Computed values

V3CrRu4 (space group Im-3m) by DFT-PBEsol => density of states within about 0.4 eV of the Fermi energy 1.293 states/eV per atom, DOS spin polarization near E_F 27.37 %, G_Hill 102.0 GPa, Hill-averaged Young's modulus 271.4 GPa, Γ-point frequency of the computational cell's topmost phonon branch 270.0 cm^-1, largest atomic spin magnetic moment 2.360 μ_B
Ag2TeBr4I2 (space group I4/m) by MACE-MPA-0 (machine-learned potential) => formation energy from the elements -0.4 eV atom⁻¹
Mo3Rh (space group Fm-3m) by BEEF-vdW => formation energy from the elements 0.2 eV atom⁻¹
Ti2IrAl5 (space group C222) by TM => density of states within about 0.2 eV of the Fermi energy 0.509 states/eV per atom
SrPbCu2O2Se2 (space group P3m1) by r2SCAN+rVV10 => density of states within about 0.2 eV of the Fermi energy 0.729 states/eV per atom
Y2Ir2Cu (space group Immm) by N12 => formation energy from the elements -0.6 eV atom⁻¹
COS (space group R3m) by PET-OMat-S+D3(BJ) (machine-learned potential) (remark: without LO-TO splitting) => highest-frequency Γ mode without LO–TO splitting 2027 cm^-1 [measured: COS (R3m): highest zone-centre phonon = 2004 cm⁻¹ (film, 65 K, infrared transmission at normal incidence)]
La5LiS8 (space group I-4) by DFT-PBEsol => cell volume per atom 23 Å³/atom
RbLaIn2Cl6 (space group R3), -0.8% biaxial strain in the (10-10) plane by r2SCANh => computed band gap 4.5 eV
HfNb2Si2C5 (space group P3m1) by hybrid DFT (HSE06) => cell volume per atom 13 Å³/atom
Mg2AgAlSe4 (space group I-42m) by DFT-PBEsol => G_Hill 16.18 GPa, Hill-averaged Young's modulus 44.10 GPa, C11 67.88 GPa, C12 47.99 GPa, C13 46.72 GPa
Ir4Sb4Se3S (space group R3) by mBJ => computed smallest valence-to-conduction band gap at the same k-point 1.755 eV
BiSAt (space group P21/m) by PET-MAD-S 1.6+D3(BJ) (machine-learned potential) (remark: doubtful: it relaxed to a cell whose proportions differ from the given one's by over 8%) => formation energy from the elements -0.5 eV atom⁻¹
RbZnI3 (space group Cmc21) by hybrid DFT (HSE06) => calculated density 3.672 g cm⁻³, mean NN distance 2.837 angstrom, lattice parameter a 8.398 angstrom, lattice constant b 16.60 angstrom, c-axis lattice parameter 6.897 angstrom, mean interatomic distance between rubidium and its 11 nearest neighbouring atoms 4.286 angstrom
InGaSSe2 (space group R3m) by PBEsol+D3 => formation energy from the elements -0.6 eV atom⁻¹
Cs2NaGaBr6 (space group Fm-3m), at the lattice parameters of Cs2NaInBr6 by DD-r2SCANH => computed smallest valence-to-conduction band gap at the same k-point 4.157 eV
LiIn3Mn4Sn4 (space group I4mm) by DFT (r2SCAN) => formation energy from the elements -0.1 eV atom⁻¹
CaCu2C2 (space group Fddd) by DFT (r2SCAN) => density of states within about 0.2 eV of the Fermi energy 0.489 states/eV per atom
KRhS2 (space group P-3m1) by PBEsol+SOC => hole effective mass (harmonic mean over directions) 1.312 m₀
BaS (space group P63/mmc) by DFT (LDA) => computed band gap 1.8 eV [measured: BaS (Fm-3m): band gap = 3.81 eV (an indirect gap, at an unstated temperature)]
Rb2CdF2Br2 (space group I4/mmm), on the lattice of Rb2CdF2Cl2 by DFT (r2SCAN) (remark: without LO-TO splitting) => highest-frequency Γ mode without LO–TO splitting 316 cm^-1
CaAu2Al (space group P63/mmc) by hybrid DFT (HSE06) => lowest Γ-point phonon frequency excluding acoustic modes (imaginary reported as negative) 49.30 cm^-1
NbCo2Ni (space group P4/mmm) by DFT-PBEsol => cell volume per atom 12 Å³/atom
huanzalaite (MgWO4), +2% equibiaxial strain in (001) by rVV10 => computed band gap 3.4 eV [measured: unstrained MgWO4 (P2/c): band gap = 4.95 eV (77 K, excitation threshold of thermally stimulated luminescence)]
AgCl (space group P63/mmc) by HISS => cell volume per atom 22 Å³/atom [measured: AgCl (Fm-3m): volume = 21.33 Å³/atom (diffraction)]
In2Ga2S5Se (space group C2), ε_[100] = -1.5%, uniaxial by MACE-MPA-0 (machine-learned potential) (remark: without LO-TO splitting) => highest-frequency Γ mode without LO–TO splitting 320 cm^-1
LiBF4 (space group Cmcm) by hybrid DFT (HSE06) => computed smallest valence-to-conduction band gap at the same k-point 10.86 eV
HfMo3C4 (space group Cmmm) by hybrid DFT (HSE06) => Debye temperature from elastic wave velocities 682.1 K
PbCd3Se2Te2 (space group Amm2) by DFT (LDA) => computed smallest valence-to-conduction band gap at the same k-point 1.214 eV
RbAuC2 (space group P42/mmc) by DFT (r2SCAN) => formation energy from the elements 0.1 eV atom⁻¹
ordered Zr0.5Ti0.5O2 (space group C2), +1.5% equibiaxial strain in (001) by hybrid DFT (HSE06) => computed band gap 4.3 eV [measured: unstrained Zr0.5Ti0.5O2 (alloy, Pbcn): band gap = 3.65 eV (diffuse reflectance at room temperature)]
MgCdSi2P4 (space group I-4), +1.2% equibiaxial strain in (001) by PET-MAD-S 1.6 (machine-learned potential) => lowest Γ-point phonon frequency excluding acoustic modes (imaginary reported as negative) 93.39 cm^-1